{"formula": "delafossite CuAlO2", "sg": "R-3m", "xc": "DFT-PBEsol", "cell parameter a [Å]": 2.851, "lattice parameter c [Å]": 16.93, "experimental value": "a = 2.87, c = 16.98 Å (CsCl2I type)"}
{"formula": "cubic perovskite KZnF3", "sg": "Pm-3m", "xc": "DFT-PBEsol", "average electron effective mass [m_0]": 0.44}
{"formula": "Mo3Se2Te6W", "sg": "No. 156", "xc": "rVV10", "cell parameter a [Å]": 3.537, "lattice parameter c [Å]": 27.92}
{"formula": "CoIrW", "sg": "No. 74", "xc": "DFT-r2SCAN", "remark": "doubtful: the cell and its end members may not have kept one structure", "excess enthalpy over a mechanical mixture of Fd-3m WCo2 and Fd-3m WIr2 [meV atom⁻¹]": -120.6}
{"formula": "bcc quicksilver", "xc": "DFT-PBE", "cell parameter a [Å]": 3.888, "density [g/cc]": 11.34, "mean nearest-neighbor separation [Å]": 3.367, "minimum atomic pair distance r_min [Å]": 3.367, "experimental value": "Hg (solid, R-3m): density 14.193 g/cm³ (234.35 K)"}
{"formula": "AsGaIn2P2", "sg": "No. 44", "xc": "PBE0@PBE", "calculated bandgap [eV]": 1.80}
{"formula": "ZrP2 (zirconium diphosphide)", "sg": "No. 62", "xc": "DFT-PBEsol", "cell parameter a [Å]": 6.413, "b [Å]": 3.479, "lattice parameter c [Å]": 8.723, "density [g/cc]": 5.229, "mean nearest-neighbor separation [Å]": 2.580, "minimum atomic pair distance r_min [Å]": 2.367, "experimental value": "a = 6.493, b = 3.512, c = 8.743 Å (distorted PbCl2 type, orthorhombic, Pnma setting, powder XRD, on the paper's own axes), density 5.098 g/cm³ (X-ray)"}
{"formula": "CHfNNb", "sg": "No. 160", "case": "neutral missing niobium atom, 28-atom cell", "xc": "DFT-PBEsol", "average nearest-neighbor outward relaxation at the defect site [Å]": 0.071, "maximum change in position of a host atom [Å]": 0.118}
{"formula": "Cu2ZrP2", "sg": "P-3m1", "case": "(0001) surface, 6.1 Å film", "xc": "DFT-PBEsol", "calculated bandgap [eV]": 0.00}
{"formula": "GaP (gallium monophosphide)", "case": "(110) slab, 11.6 Å film", "xc": "HSE06@PBE", "calculated bandgap [eV]": 1.78, "experimental value": "bulk GaP (zinc blende, F-43m): band gap 2.26 eV (indirect)"}
{"formula": "PdSe6Ta2", "sg": "No. 12", "xc": "PBE+D3(BJ)", "atomic volume [Å3/atom]": 21.4}
{"formula": "ilmenite-type ZnSnO3", "sg": "R-3", "case": "(0001) surface, 4.7 Å film", "xc": "PBEsol+D3(BJ)", "remark": "doubtful: it includes the strain energy of another functional's geometry", "E_surf [J m⁻²]": 1.03}
{"formula": "C15 CaPt2", "sg": "No. 227", "xc": "DFT-PBEsol", "mean density of states in a window of roughly ±0.4 eV centred on EF [states/eV per atom]": 0.560}
{"formula": "HfO8Ti2V", "sg": "No. 6", "xc": "BLYP", "largest atomic spin magnetic moment [Bohr magnetons]": 0.890}
{"formula": "Al5As5GaP", "sg": "No. 25", "xc": "PET-OMat-S (machine-learned potential)", "longitudinal wave velocity of the polycrystalline aggregate [km s⁻¹]": 5.788, "vt (polycrystal) [km s⁻¹]": 3.337, "Debye temperature ΘD from the average sound velocity [K]": 387.4}
{"formula": "Cd5Hg2Se8Zn", "sg": "No. 8", "case": "iodine on the selenium site (site 2 of 8), 12.5% I", "xc": "DFT-PBEsol", "cell parameter a [Å]": 16.08, "b [Å]": 4.342, "lattice parameter c [Å]": 15.09, "mean distance between the dopant and its 4 nearest neighbours [Å]": 3.039, "ΔV/V (per-atom volumes) [%]": 5.309}
{"formula": "As2Te3 (diarsenic tritelluride)", "sg": "No. 12", "case": "2D sheet, 2 layers", "xc": "r²SCAN+D3(BJ)-ATM", "electron affinity [eV]": 4.18}
{"formula": "PdPtSbI", "sg": "P3m1", "case": "(11-20) surface, 4.2 Å film", "xc": "DFT-PBE", "E_surf [J m⁻²]": 0.27}
{"formula": "Au3S2Se4Y3", "sg": "No. 146", "xc": "PET-OMat-S (machine-learned potential)", "atomic volume [Å3/atom]": 26.7}
{"formula": "MoN2W (11-20)", "sg": "No. 156", "case": "8.7 Å film", "xc": "DFT-PBEsol", "mean density of states in a window of roughly ±0.2 eV centred on EF [states/eV per atom]": 0.562}
{"formula": "MnP-type platinum monosilicide", "xc": "PET-MAD-S 1.6 (machine-learned potential)", "formation energy [eV per atom]": -0.69, "experimental value": "formation enthalpy -120 kJ/mol (298.15 K)"}
{"formula": "GeSb2Se2Te2", "sg": "No. 160", "xc": "r²SCAN+rVV10", "formation energy [eV per atom]": -0.17}
{"formula": "LaBiO2I2", "case": "Sn substituting for Bi in a sheet, 1 in 4", "xc": "DFT-PBEsol", "remark": "doubtful: it includes the strain energy of another functional's geometry", "ΔE_sub [eV]": 0.53}
{"formula": "Ga2N4ScY", "sg": "No. 10", "xc": "SevenNet-l3i5 (machine-learned potential)", "formation energy [eV per atom]": -0.89}